Calculated properties

crystal  space group  case  experimental value  method  calculated bandgap [eV]
FeW2O6  Immm  -  -  r2SCAN  0.00
NiRh3Si8  Pm-3m  -  -  r2SCAN  0.00
Cd$_2$GeSiAs$_4$  I-4  -  -  HSE06+D3  1.22
LuSc$_5$Au$_6$Sb$_8$  I-4  -  -  HSE06  0.83
SF$_4$  Fdd2  -  -  HSE06+D3  6.73
Hf$_2$Pt$_2$InAs  I-42d  -  -  HSE06  1.20
Y$_4$Bi$_3$O$_6$F$_9$  Pc  NM calculation  -  r2SCAN  3.96
ScAlTeO$_6$  P321  -  -  HSE06  5.34
CsCrTiV$_2$O$_8$  Cm  -  -  r²SCAN+U  0.81
CaGd$_2$ThAs$_4$  R-3m  -  -  r²SCAN+rVV10  0.28
Sn$_8$Si$_4$TeSe$_5$S$_{10}$  P1  -  -  G0W0 with spin-orbit coupling  2.45
monoclinic Bi$_4$Ti$_3$O$_{12}$  -  -  Bi4Ti3O12 (phase not stated): band gap = 3.1 eV  r²SCAN+U  2.94
Ca$_7$Rh  R-3m  NM calculation  -  r2SCAN  0.00
MgSn$_2$O$_5$  P-1  -  -  HSE06  3.80
ScNbO4  I41/a  -  ScNbO4 (P2/c): optical gap = 4.8 eV (from a fit with excitons, not a Tauc plot, at room temperature, by diffuse reflectance, on a powder)  HSE06  3.63
Lu$_2$HfO$_5$  Cmcm  -  -  HSE06  5.70